C12H14BiBr5N2 (P21): calculated and measured properties

Volume. Calculations give 13.87 Å³/atom with r2SCAN+rVV10. In the lab it is 14.14 Å³/atom (293 K, diffraction).